orthorhombic In2AlNAs2 (Imm2), (100) surface plane, 3.8 Å thick film; DFT-PBEsol; electron affinity χ 4.18 eV
TaW2 (Fmmm), Nb substituting for W, under -1.2% of biaxial strain in the (001) plane ({110} on the underlying cubic axes), 4.17% Nb; DFT (r2SCAN); density of electronic states g(E) within roughly 0.4 eV on either side of the Fermi level 0.497 states/eV per atom
rock-salt PbSe (Fm-3m), Au_Pb center, 1 of 16 replaced; DFT-PBE; lattice constant a 6.169 Å; average of the 6 shortest interatomic distances from the doping site 2.931 Å; ΔV/V (per-atom volumes) -2.077 %
1T-TiSe2 (P-3m1), sheet, 4 layers; PBE+D2; density of electronic states g(E) within roughly 0.2 eV on either side of the Fermi level 0.283 states/eV per atom
monoclinic InGaAl2O6 (Cm); DFT-PBEsol; lattice constant a 12.34 Å; lattice constant b 3.074 Å; lattice parameter c 5.858 Å
delta′-Ti2N (I41/amd), (001) surface, 11.0 Å film; SevenNet-l3i5 (machine-learned potential); surface energy σ 1.61 J m-2
rock-salt SnSe (Fm-3m), (110) surface plane, 4.2 Å thick film; DFT-PBEsol; surface energy σ 0.24 J m-2
wurtzite MgTe (P63mc), neutral V_Te center, 36-atom cell, Te-rich growth conditions; DFT-PBEsol; energy of formation 3.42 eV
rhombohedral InAlPSb (R3m), Sn_P center, 1 of 7 replaced; DFT-PBEsol; substitution energy 0.48 eV
Ge4SSe3 (Pm), Sb substituting for Ge (site 1 of 4), 12.5% Sb; rev-vdW-DF2; lattice constant a 4.464 Å; lattice constant b 3.815 Å; lattice parameter c 10.95 Å; average of the 3 shortest interatomic distances from the doping site 2.813 Å; ΔV/V (per-atom volumes) 1.553 %
monoclinic PdPt3GeSi3 (Pm); DFT-PBEsol; mean nearest-neighbour (NN) distance of platinum for a coordination number of 10 2.680 Å; mean nearest-neighbour (NN) distance of palladium for a coordination number of 10 2.671 Å
MoSi2-type Hf2Cu, neutral H_i center, biaxially strained by -0.8% in the (001) plane, cell of 27 atoms; DFT-PBEsol; maximum atomic displacement in the host lattice 0.128 Å
PbSnO2 (P4mm), sheet, 2 layers; DFT (LDA) (remark: doubtful); E_vac − E_VBM 5.64 eV
trigonal Hf6O (P-31c); DFT (LDA); density of electronic states g(E) within roughly 0.4 eV on either side of the Fermi level 0.633 states/eV per atom
trigonal B4N3P (P3m1), (11-20) surface plane, 5.4 Å thick film; DFT (LDA); calculated band gap 1.01 eV
RuCo6 (C2/m); DFT (r2SCAN); density of electronic states g(E) within roughly 0.4 eV on either side of the Fermi level 0.787 states/eV per atom; spin polarisation near the Fermi level -48.20 %; largest single-site spin moment (m_max) 1.960 μB
monoclinic Hf4Zr4SiCN6 (P2/m); MACE-MPA-0 (machine-learned potential); mean atomic volume 12.8 Å³/atom
trigonal InBNP (P3m1), (11-20) surface plane, 6.8 Å thick film; DFT (r2SCAN); electron affinity χ 4.18 eV
cubic MnCo3 (Pm-3m), (111) surface plane, 3.9 Å thick film; MEAM (force field); surface energy σ 1.72 J m-2
cubic Cs4SnPb3Cl12 (Im-3m); PBE+D3(BJ); effective mass of electrons 0.23 m_0
SnGeO4 (P-421m), (001) surface, 6.1 Å film; DFT-PBEsol; calculated band gap 1.34 eV
NaCl, (110) surface slab, ~8 Å thick, outermost Na replaced by Ag; PBE+rVV10L; electron affinity χ 4.42 eV
orthorhombic MoReS2Te2 (Imm2); DFT (r2SCAN); lattice constant a 7.026 Å; lattice constant b 7.350 Å; lattice parameter c 10.31 Å
triclinic TaNbTiVSe8 (P-1); DFT (r2SCAN) (remark: doubtful: it includes the strain energy of another functional's geometry); formation energy per atom -0.86 eV/atom
alpha-Fe, (110) surface plane, 17.7 Å thick film; DFT-PBEsol; net magnetic moment μ 2.21 Bohr magnetons per atom
NiCuAl2 (P4/mmm), Ag substituting for Cu, 12.5% Ag; DFT-PBEsol; density of electronic states g(E) within roughly 0.4 eV on either side of the Fermi level 0.236 states/eV per atom
monoclinic Li4Mn3FeAs4O16 (Pm); DFT-PBE (remark: not the ground state; doubtful: the gap is so narrow that the bands may be inverted); effective mass of electrons 0.43 m_0
hexagonal PaPt3 (P63/mmc), (0001) surface plane, 7.5 Å thick film; DFT-PBEsol; surface energy σ 1.55 J m-2
hcp Ag (P63/mmc), (0001) surface, 7.1 Å film; DFT (LDA); surface energy σ 1.13 J m-2 [lab value: Ag (Fm-3m): mean surface energy 1.14 J/m²]
Zn3In2S6 (P3m1), neutral Zn vacancy (site 3 of 3), 33-atom cell; r2SCAN+D3(BJ) (remark: doubtful: the moment doesn't fit the electron count, so bands are partly filled on this k-mesh); calculated largest E_g near the Fermi energy 1.789 eV; calculated occupied-unoccupied gap 0.000 eV [lab value: Zn3In2S6 (P3m1): optical gap 2.74 eV (extrapolated as for an indirect gap, at room temperature, by diffuse reflectance, on a powder)]
chalcopyrite CuInSe2 (I-42d), (110) surface, 8.2 Å film; DFT-PBEsol; E_vac − E_VBM 5.05 eV [lab value: CuInSe2 (I-42d): ionisation energy 5.65 eV (single crystal, (011) face, photoelectron spectroscopy)]
As4Se5S, sheet; DFT-PBE; mixing enthalpy ΔH_mix with respect to As2S3 and As2Se3 in the same 2D structure 4.942 meV atom⁻¹